At the PBE0 level, copper cobalt aluminum selenide (CuCo4AlSe8) (F-43m, No. 216) shows a calculated smallest direct gap of 2.382 eV. At the r2SCAN+D3(BJ) level, intermetallic AuGa2 (Fm-3m, No. 225) shows a volume of 18.7 Å³/atom. When it is measured, the volume is 18.57 Å³/atom (diffraction).